Computed values

lanthanum titanium oxide (LaTiO$_3$) in R$\bar{3}$c, O-site F, 1 in 18 / LDA (remark: doubtful: it includes the strain energy of another functional's geometry) / substitution energy: 1.43 eV
Sn$_2$OF$_5$ in C2/m, O-site P, 1 in 4 / r2SCAN+rVV10 (remark: doubtful: it includes the strain energy of another functional's geometry) / substitution energy: 5.57 eV
zirconium iridium silicide (ZrIrSi) in Pnma, (100) slab, 13.0 Å film / HISS+SOC (remark: doubtful: it includes the strain energy of another functional's geometry) / surface energy: 2.79 J/m2
LaY$_5$Sb$_4$As$_2$ in P1 / PET-OMAD-S (machine-learned potential) / volume: 27.8 Å³/atom
Mg6Pt2Ag in P-3m1, (10-11) surface, 10.8 Å film / PBEsol / surface energy: 0.92 J/m2
Cd$_{12}$Hg$_4$PS$_{15}$ in Imm2 / PBEsol (remark: doubtful) / largest spin moment on one atom: 0.103 μB
TiV2NbO8 in Pm / optB88-vdW / formation energy: -2.80 eV/atom
2H-NbTe$_2$, atomically thin sheet, 2 layers / r2SCAN+rVV10 / density of states within about 0.2 eV of the Fermi level: 0.944 states/eV per atom
Au$_2$Cu$_3$In intermetallic in P$\bar{6}$2m, (10$\bar{1}$0) slab, 4.2 Å film / PBEsol / surface energy: 1.27 J/m2
CaCu$_2$Sb$_2$O$_4$Se$_2$ in P$\bar{1}$, Se-site P, 1 in 8 / r2SCAN+D3(BJ) / density of states within about 0.4 eV of the Fermi level: 0.322 states/eV per atom
hafnium oxide (HfO$_2$) in C2/m, (001) slab, 8.1 Å film / LDA / ionization energy: 8.50 eV
L12 AuCu$_3$, Au-site Pb, 1 in 8 / HSE06 / density of states within about 0.4 eV of the Fermi level: 0.221 states/eV per atom
β-ZnP2 in P21/c, Be substituting for P (site 1 of 4), 1 in 32 / r2SCAN / theoretical widest gap near the Fermi level: 1.073 eV / theoretical gap between filled and empty levels: 0.000 eV; vs lab value: undoped ZnP2 (P21/c): band gap 1.6 eV (a direct gap, at an unstated temperature, from exciton absorption spectra)
AgCu$_6$ intermetallic in R$\bar{3}$, neutral Cu antisite on the Ag site, 28-atom cell / r2SCAN / density of states within about 0.4 eV of the Fermi level: 0.290 states/eV per atom
Ga2SeSTe in Cc / r2SCAN / mean distance from Ga to its 4 nearest neighbours: 2.437 Å
Ca3Ni2Ga3 in C2/m / PBEsol / formation energy: -0.42 eV/atom
Mg$_4$HfZr$_3$Rh$_4$Ga$_4$ in P$\bar{4}$3m / PBEsol / density of states within about 0.4 eV of the Fermi level: 0.436 states/eV per atom / energy of mixing from MgHfRhGa and MgZrRhGa in the F-43m structure: -0.447 meV/atom
FeSn$_2$ intermetallic in Fmmm, Fe-site Pb, 1 in 12 / HSEsol / density of states within about 0.4 eV of the Fermi level: 0.368 states/eV per atom / spin polarisation near the Fermi level: 0.76 % / net spin moment of the cell: 2.381 μB / largest spin moment on one atom: 3.062 μB
ordered SrMg$_{0.5}$Zn$_{0.5}$ in Fm$\bar{3}$m / r2SCAN / lattice constant a: 8.088 Å / density: 3.326 g/cm³ / mean distance to the nearest neighbour: 3.502 Å / shortest distance between two atoms: 3.502 Å
Ce2N2Se in P-3m1, (10-11) surface, 15.1 Å film / r2SCAN / surface energy: 1.29 J/m2
TiPtAu intermetallic, (001) thin film, about 8 Å thick (on the ordered crystal's own axes), with Cu for the outermost Au / HSE06 / theoretical band gap: 0.00 eV
hafnium tantalum selenide (Hf$_3$TaSe$_8$) in P$\bar{3}$m1, neutral Se vacancy (site 1 of 4), 36-atom cell, from the pure elements / rVV10 / formation energy: 3.50 eV
ordered Hf$_{1.5}$Ti$_{0.5}$Pt$_3$ in Amm2 / r2SCAN / theoretical band gap: 0.00 eV
Zr$_3$Nb$_2$Sn$_3$ intermetallic in P6$_3$/mcm, neutral Nb vacancy, 32-atom cell, from the pure elements / r2SCAN / formation energy: 1.66 eV
ordered CdS$_{0.75}$Se$_{0.25}$ in C2/m, S-site Cl (site 2 of 2), 1 in 12 / PET-MAD-S 1.6 (machine-learned potential) / substitution energy: -1.07 eV
half-Heusler TiIrAs, (110) slab, 10.4 Å film / HSE06 (remark: doubtful: it includes the strain energy of another functional's geometry) / surface energy: 1.96 J/m2
In$_3$AlAs$_2$Sb$_2$ in P3m1, (11$\bar{2}$0) slab, 4.4 Å film / HSE06 / electron affinity: 3.43 eV
Hf$_6$GeAs$_2$ in P31m, Hf-site Nb (12-fold site), 1 in 18 / r2SCAN / lattice constant a: 7.217 Å / lattice constant c: 3.799 Å / mean distance from the doped site to its 12 nearest neighbours: 2.985 Å / change in volume per atom: -0.635 %
Sc$_4$Rh$_2$AuCu intermetallic in R$\bar{3}$m, (10$\bar{1}$0) slab, 4.0 Å film / r2SCAN / mean distance to the nearest neighbour: 2.579 Å / distance between the film's outermost nuclei: 3.000 Å / shortest distance between two atoms: 2.402 Å
barium nickel fluoride (Ba$_2$NiF$_6$) in P$\bar{3}$m1 / PBEsol / elastic constant C44: 34.61 GPa / largest spin moment on one atom: 1.658 μB / Poisson's ratio (Hill average): 0.310 / longitudinal speed of sound in a polycrystal: 4.615 km/s / transverse speed of sound in a polycrystal: 2.420 km/s / elastic Debye temperature: 334.4 K; vs lab value: Ba2NiF6 (tetragonal, I4/mmm): ordered moment 1.9 μB (for Ni, 4.2 K)
GeSiC3 in Imm2, Ga substituting for C (next to 3 C), 1 in 30 / r2SCAN / lattice constant a: 2.868 Å / lattice constant b: 16.10 Å / lattice constant c: 4.432 Å / mean distance from the doped site to its 3 nearest neighbours: 1.978 Å / change in volume per atom: 2.848 %
Mg$_2$Zn$_2$Se$_3$Te in Cm, (010) slab, 8.3 Å film / LDA / ionization energy: 6.05 eV